Calculated properties

Ca₄Bi₂O (I4/mmm) (+3% biaxial strain in the (100) plane) was studied in SOGGA11-X, where its calculated energy band gap equals 2.7 eV.
Fe₂Co (P3̄m1) was studied in PBEsol, where its calculated energy band gap equals 0.0 eV.
Within LDA, Hf₂CTe (P6₃/mmc) is found to have a calculated energy band gap of 0.0 eV.
Within HSE06, Ge₅S₂Se₂Te (C2/m) is found to have a calculated energy band gap of 0.4 eV.
Sr₂LiAuIn₄ (Amm2) was studied in HSE06, where its calculated energy band gap equals 0.0 eV.
Hf₃Ge₂ (P4/mbm) (-2.4% biaxial strain in the (001) plane) was studied in SG4, where its calculated energy band gap equals 0.0 eV. When unstrained Hf3Ge2 (P4/mbm) is measured, the band gap is 0 eV (metallic, no gap).
Cd₂Zn₂SeTe₃ (Pmm2) was studied in evGW0@r2SCAN, where its calculated energy band gap equals 1.4 eV.
Within PBEsol, BeHgSnSe₄ (I4̄) is found to have a calculated energy band gap of 0.6 eV.
Within HSE06, LiVRhTl (F4̄3m) (on the lattice of LiTaRhTl) is found to have a calculated energy band gap of 0.9 eV.
Within HSE06, CdS (cadmium monosulfide) (R3m) (-1.5% uniaxial strain along [1-100]) is found to have a calculated energy band gap of 2.2 eV. In experiments on unstrained CdS (P63mc), the band gap is 2.5 eV.
Within PBEsol, NiO (nickelous oxide) (Cmce) (on the lattice of CuO) is found to have a calculated energy band gap of 0.0 eV. As measured, unstrained NiO (rock salt, Fm-3m) has a band gap of 3.7 eV.
Within r2SCAN, Cu₃AgPb₂Te₆ (P1) (-1.5% uniaxial strain along [001]) is found to have a calculated energy band gap of 0.0 eV.
ordered Hf₀.₅Zr₀.₅Ag₄ (C2/m) was studied in LDA, where its calculated energy band gap equals 0.0 eV.
SbAlPAs (I41md) was studied in HSE06, where its calculated energy band gap equals 0.0 eV.
Within TASK, RaN2 (C2/c) (-1.5% biaxial strain in the (010) plane) is found to have a calculated energy band gap of 0.0 eV.
α-germanium(II) telluride (R3m) (+3% shear strain between [1-100] and [11-20]) was studied in AM05, where its calculated energy band gap equals 0.2 eV. When unstrained GeTe (R3m) is measured, the optical gap is 0.5 eV.
C₄H₉NO₂Se (P1̄) (+1% uniaxial strain along [010]) was studied in HSE06+D3(BJ), where its calculated energy band gap equals 5.1 eV.
HfSn4Se10 (P-3m1) (-1% biaxial strain in the (0001) plane) was studied in r2SCAN+D3(BJ), where its calculated energy band gap equals 0.8 eV.
Within HSEsol, S (elemental sulfur) (Cmcm) (at 1.5 GPa) is found to have a calculated energy band gap of 1.7 eV. As measured, S (Fddd) at ambient pressure has a band gap of 2.5 eV.
Within HSE06, In₅N₂As₂Sb (R3m) is found to have a calculated energy band gap of 0.0 eV.
YGa₃ (Pm3̄m) was studied in WC, where its calculated energy band gap equals 0.0 eV.
Zr₂TaVGe₂ (Immm) was studied in AM05, where its calculated energy band gap equals 0.0 eV.
Within r2SCAN, Ca₂HgO₂I₂ (C2/m) is found to have a calculated energy band gap of 2.7 eV.
Tl2PbBr4 (C2/m) was studied in r2SCAN, where its calculated energy band gap equals 2.5 eV.